Simulation summary

## VPtSi (F-43m), (110) surface, 4.1 Å film
RPBE results
maximum local spin moment: 1.402 μB

## NiBe (Pm-3m), (110) surface plane, 9.1 Å film
r²SCAN results
density of electronic states g(E) within roughly 0.2 eV on either side of the Fermi level: 0.398 states/eV per atom

## C5Si (P3m1), substitutional arsenic impurity at the carbon site (As_C) (site 5 of 5), under +0.75% of biaxial strain in the (0001) plane ({111} on the underlying cubic axes), 1 in 45
LDA results
remark: doubtful: it includes the strain energy of another functional's geometry
ΔE_sub: 3.4 eV

## Sc4O3SeS2 (C2)
HSE06 results
computed band gap: 2.1 eV

## GaAl7Te3Se3S2 (Pm)
r²SCAN results
hole conductivity effective mass (directional harmonic mean): 0.344 m_0

## TiO2-II (Pbcn), Bi substituting for Ti, 1 in 8
SCAN results
remark: doubtful: it includes the strain energy of another functional's geometry
ΔE_sub: 8.3 eV

## Al3Pd4Si (R3), neutral missing palladium atom (v_Pd) (next to 5 Al, 6 Pd and 2 Si), 32-atom cell
PBE results
mean outward displacement of first-shell atoms from the defect site: -0.049 Å
largest atomic shift in the host crystal: 0.118 Å

## Ni2Fe (P2/m), (001) surface plane, 18.1 Å film
PBEsol results
WF: 5.1 eV

## Ti3HfN4 (C2/m), substitutional oxygen impurity at the nitrogen site (O_N) (next to 2 Hf and 4 Ti), 6.25% O
PBEsol results
density of electronic states g(E) within roughly 0.4 eV on either side of the Fermi level: 0.398 states/eV per atom

## CSi2N4 (P2_1/m)
PBEsol results
separation of the closest pair of atoms: 1.434 Å

## Co4ScYB4 (P4/mmm), substitutional hafnium impurity at the yttrium site (Hf_Y), 1 in 4
r²SCAN+SOC results
remark: doubtful: it includes the strain energy of another functional's geometry
ΔE_sub: 0.4 eV

## Ta2PdS4Se2 (Cm)
PBE+D3(BJ) results
average volume per atom: 20 Å³ per atom

## RhIr3 (I4/mmm), (100) surface plane, 7.6 Å film
SevenNet-l3i5 (machine-learned potential) results
surface energy per unit area: 2.2 J m-2

## NiFeP4 (P2/m), (110) surface plane, 5.0 Å film
r²SCAN results
remark: doubtful
WF: 4.7 eV

## Al2CTe (R3m), (11-20) surface, 7.3 Å film
WC results
remark: doubtful: it includes the strain energy of another functional's geometry
surface energy per unit area: 0.6 J m-2

## Cd2Zn2S3Te (Pm)
r²SCAN results
average volume per atom: 25 Å³ per atom

## In4Ga4SSe7 (P3m1)
LDA results
computed largest energy gap near the Fermi level: 0.223 eV
computed electronic gap between occupied and empty levels: 0.223 eV

## MnSe2 (Pa-3)
r²SCAN results
remark: not the ground state
net magnetization: 1.0 μB per atom
measured: MnSe2 (P-3m1): saturation moment per atom 1.3 μB (monolayer, film, approximate, MBE-grown on GaSe-seeded GaAs)

## rock-salt PbSe (Fm-3m), (001) surface plane, 15.6 Å film
r²SCAN results
mean nearest-neighbour (NN) spacing: 2.951 Å
separation of the film's two opposite outermost atomic planes: 12.20 Å
separation of the closest pair of atoms: 2.900 Å

## HgPb3SeTe3 (Amm2), (010) surface plane, 6.1 Å film
PBEsol results
ionisation energy: 4.5 eV

## rock-salt CaS (Fm-3m), (001) surface, 8.5 Å film
HSE03 results
computed direct band gap: 3.333 eV
measured: bulk CaS (NaCl type, Fm-3m): smallest direct gap 5.34 eV (single crystal, 2 K, direct gap at X point)

## Ag3CuCl4 (P-43m), substitutional magnesium impurity at the copper site (Mg_Cu), 1 in 4
PET-OMat-S+D3(BJ) (machine-learned potential) results
ΔE_sub: -2.4 eV

## B2 RuAl (Pm-3m)
AM05 results
average volume per atom: 13 Å³ per atom
measured: volume 13.39 Å³/atom (diffraction)

## Al2GaSb3 (P3m1), (11-20) surface plane, 8.7 Å film
PBEsol results
mean nearest-neighbour (NN) spacing: 2.647 Å
separation of the film's two opposite outermost atomic planes: 7.141 Å
separation of the closest pair of atoms: 2.627 Å

## ZrHf2S4Se2 (C2/m), nanosheet, 2 layers
HSE06@PBE results
ionisation energy: 6.5 eV

## GaInSeTe (P3m1), nanosheet, 3 layers
PBE+D3 results
computed direct band gap: 0.563 eV

## Sn2GeSiO8 (Pm)
PBEsol results
mean electronic dielectric constant ε_∞: 4.335
long-wavelength refractive index n_∞ averaged over polarisation directions: 2.082

## AgNi (P-6m2), (11-20) surface plane, 4.0 Å film
EAM (force field) results
surface energy per unit area: 1.3 J m-2

## GaAlIn2O6 (P-6m2), neutral missing oxygen atom (v_O) (next to 3 Ga), 30-atom cell
PBEsol results
mean outward displacement of first-shell atoms from the defect site: -0.102 Å
largest atomic shift in the host crystal: 0.103 Å

## ZrHfSi2O8 (I-4m2)
PBEsol results
enthalpy of mixing ΔH_mix from the I41/amd end members ZrSiO4 and HfSiO4: 0.502 meV atom⁻¹

## RbCs2I3 (I4/mmm), (110) surface plane, 7.5 Å film
PBEsol results
surface energy per unit area: 0.1 J m-2

## Cu3Au-type Pt3Ni
r²SCAN results
cell parameter a: 3.851 Å